At the HISS level, an Al₃GaN₂P₂(112̄0) slab [P3m1] (8.7 Å thick film) shows an ionization energy of 5.80 eV.
At the LDA level, a Bi₂GaIn(110) slab [I4̄2d] (9.2 Å thick film) shows an ionization energy of 4.20 eV.
According to PBEsol, the (11-20) surface of HgAsP [R3m] (5.2 Å film) has an ionization energy of 4.71 eV.
According to r2SCAN+rVV10, a two-dimensional structure of ZrHfS₂Se₂ [C2/m] (3 monolayers) has an ionization energy of 6.21 eV.
According to HISS, a Cu₂SiSe₃(100) slab [Cmc2₁] (17.2 Å thick film) has an ionization energy of 5.85 eV.
At the MS0 level, a sheet of Pt2PdSe6 [P-31m] (2 layers) shows an ionization energy of 5.11 eV.
According to PBEsol, the (010) surface of Y2ScAlN4 [C2/m] (6.5 Å film) (remark: doubtful: the cells may differ in a second way, such as a distortion that only some of them made, so their differences needn't come from the stated change) has an ionization energy of 3.03 eV.
At the HISS level, an Au₂RbPSe₄(100) slab [I222] (12.8 Å thick film) shows an ionization energy of 5.74 eV.
According to PBEsol, a Hg₄BeTe₅(010) slab [Cm] (6.7 Å thick film) has an ionization energy of 4.98 eV.
At the HSE06+D3 level, a two-dimensional structure of PtSn₂S₄Se₂ [Cm] (1 ML) (remark: doubtful) shows an ionization energy of 6.54 eV.
At the r2SCAN level, a CuSr₂P₂O₈(001) slab [C2/m] (18.8 Å thick film) (remark: not the ground state) shows an ionization energy of 5.87 eV.
At the HSE06 level, a GeS₂(010) slab [Fdd2] (15.0 Å thick film) shows an ionization energy of 6.98 eV.
At the EV93 level, a GeSi₃(001) slab [Pmmn] (film thickness: 10.9 Å, termination: H) shows an ionization energy of 4.72 eV.
According to r2SCAN+D4, a two-dimensional structure of Ga₃InSe₄ [Cm] (1 ML) (remark: doubtful) has an ionization energy of 6.13 eV.
At the mTASK level, a Li₂O(001) slab [P4₂/mnm] (13.8 Å thick film) shows an ionization energy of 4.68 eV.
At the HSE06 level, a VSrO₃(010) slab [P2₁/m] (5.9 Å thick film) shows an ionization energy of 4.66 eV.
At the PBEsol level, the (001) surface of PbS2 [Pnnm] (10.9 Å film) shows an ionization energy of 4.21 eV.
According to r2SCAN+rVV10, the (110) surface of TiO2-II [Pbcn] (10.5 Å film) has an ionization energy of 7.62 eV. In experiments on TiO2 (P42/mnm), the ionisation energy is 8.2 eV ((110) face).
At the r2SCAN-L level, a ZnHgBe₂S₄(010) slab [Cm] (9.2 Å thick film) shows an ionization energy of 5.93 eV.
At the EV93 level, a two-dimensional structure of GaRhSe₃ shows an ionization energy of 5.18 eV.
At the LDA level, a (001) slab of low cristobalite (SiO₂) (8.8 Å thick film) shows an ionization energy of 8.31 eV. Measurements on SiO2 (amorphous) find an ionisation energy of 9.4 eV.
At the rVV10 level, a two-dimensional structure of MoMgO₄ [C2/c] (2 monolayers) shows an ionization energy of 8.09 eV.
According to HSE06, a Ti₂In₂O₇(110) slab [C2/m] (5.2 Å thick film) has an ionization energy of 8.14 eV.
At the LDA level, the (110) surface of Cu2HgGeS2Te2 [Fmm2] (5.8 Å film) shows an ionization energy of 5.74 eV.